First-principles data

Formula	Symmetry	Functional	Result	experiment
LuCuSn	P63mc	PBEsol	λ_ep⟨(ħω)²⟩ 20 meV²; logarithmic average phonon frequency ω_log 13.6 meV	-
LuAu4Al4	P4/mmm	PBE	magnetic moment 0.0 μB per atom	-
TlBaLaF6	P-6	r2SCAN	D_calc 6.45 g/cm³; cohesive energy E_c 5.30 eV atom⁻¹	-
CrSI	P42/mmc	r2SCAN+rVV10	D_calc 4.84 g/cm³; cohesive energy E_c 3.59 eV atom⁻¹	-
TiRuSi	Pnma	r2SCAN+rVV10	formation enthalpy -0.9 eV atom⁻¹	-
dicalcium diborate	P21/c	r2SCAN	average volume per atom 12 Å3/atom	volume 12.04 Å³/atom (diffraction)
BaPt	P63/mmc	isotropic Eliashberg theory in PBEsol	isotropic Migdal–Eliashberg critical temperature 0.0 K	-
InCrO3	Pnma	r2SCAN+U	largest atomic magnetic moment 2.41 μB; μ_0M_s 0.00 T; energy gain of the FM state over the most stable alternative spin configuration -17 meV per magnetic atom	ordered moment 2.5 μB (for Cr, at 1.5 K, by neutron diffraction, on a polycrystal)